Computed values

* Al5P2As3 (space group I-4m2): GFN1-xTB (tight binding) average volume per atom 21.5 Å³ per atom
* ilmenite CdSnO3 (space group R-3), -2.4% biaxial strain in the (10-10) plane: PBEsol ΔE vs. the undeformed cell 9.651 meV per atom, mean biaxial stress (tension positive) -5.022 GPa
* GeNi2Y (space group R-3m, No. 166): r2SCAN density 7.024 g/cm^3, average nearest-neighbor distance 2.482 Å, unit-cell parameter a 4.045 Å, cell length c 13.96 Å, mean distance d_avg of the 6 nearest atoms from the Ge site 2.380 Å
* CsI5Rb4 (space group Immm, No. 71): LDA mh* (harmonic average over directions) 0.920 m_e
* Ag2HgPbSTe3 (space group Cm): PBEsol D(E) averaged from about 0.2 eV below to about 0.2 eV above EF 0.307 states/eV per atom, G_Hill 10.65 GPa, Hill-averaged Young's modulus 29.63 GPa, νH 0.391, aggregate compressional wave velocity VP 2.934 km s⁻¹, S-wave velocity of the polycrystalline material 1.240 km s⁻¹
* CaSiSr (space group P42/mmc, No. 131): SevenNet-0 (machine-learned potential) (remark: without LO-TO splitting) highest-frequency Γ mode without LO–TO splitting 205 1/cm
* AsLa3O6 (space group R-3, No. 148): r2SCAN+D3(BJ)-ATM mean high-frequency relative permittivity 4.869, directionally averaged long-wavelength refractive index 2.207, ne − no -0.086
* MgTiGa2 (space group P4/mmm), +1.6% uniaxial strain along [001], other dimensions held: HSE06 (remark: without LO-TO splitting) highest-frequency Γ mode without LO–TO splitting 323 1/cm
* CaAuLi (space group Imm2): PBEsol (remark: without LO-TO splitting) highest-frequency Γ mode without LO–TO splitting 369 1/cm
* Bi2O6TiZn (space group R3, No. 146): TM average volume per atom 12.6 Å³ per atom
* CaMg5P4 (space group P-3m1, No. 164), under biaxial strain of +1.6% in the (0001) plane: SevenNet-l3i5+D3(BJ) (machine-learned potential) ΔE vs. the undeformed cell 4.185 meV per atom, mean biaxial stress (tension positive) 2.061 GPa
* Ge5N8Si (space group F-43m, No. 216), under biaxial strain of +1.5% in the (111) plane: PBEsol ΔE vs. the undeformed cell 8.138 meV per atom, mean biaxial stress (tension positive) 8.721 GPa
* cubic Mg2Si, +2% biaxial strain in (111), no Poisson relaxation: HSE06 calculated minimum direct band gap 2.256 eV; vs measured: unstrained Mg2Si (Fm-3m): smallest direct gap 2.17 eV (roughly, at 77 K, by reflectivity)
* GeSiW2 (space group Cmmm, No. 65): rSCAN average volume per atom 14.9 Å³ per atom
* Al3As3GaSb (space group P3m1, No. 156), +2.4% biaxial strain in (0001), no Poisson relaxation: HSE06 calculated minimum direct band gap 0.730 eV, ΔE vs. the undeformed cell 14.09 meV per atom, mean biaxial stress (tension positive) 3.645 GPa
* BKO4Ti (space group I-4, No. 82): PBEsol lowest q = 0 optical phonon frequency ν_opt (minus sign if imaginary) 30.53 1/cm, mean high-frequency relative permittivity 3.202, directionally averaged long-wavelength refractive index 1.790, ne − no -0.006